First-principles data

formula & symmetry & theory & result & lab value \\
\hline
V2Ru3Sb4 & P63/mmc & DFT-PBE & net magnetization 0.41 Bohr magnetons per atom & - \\
cubic Laves phase LaAl2 & Fd-3m & DFT-PBEsol & mean atomic volume 21.8 Å³/atom & - \\
ordered W0.5Mo0.5S2 & P-6m2 & PBE0@PBE & calculated direct gap Eg,dir 2.781 eV & W0.5Mo0.5S2 (alloy, 2H, P63/mmc): smallest direct gap 1.94 eV (80 K, reflectance spectroscopy) \\
Ga5AlP6 & P3m1 & DFT-PBEsol & mean atomic volume 20.6 Å³/atom & - \\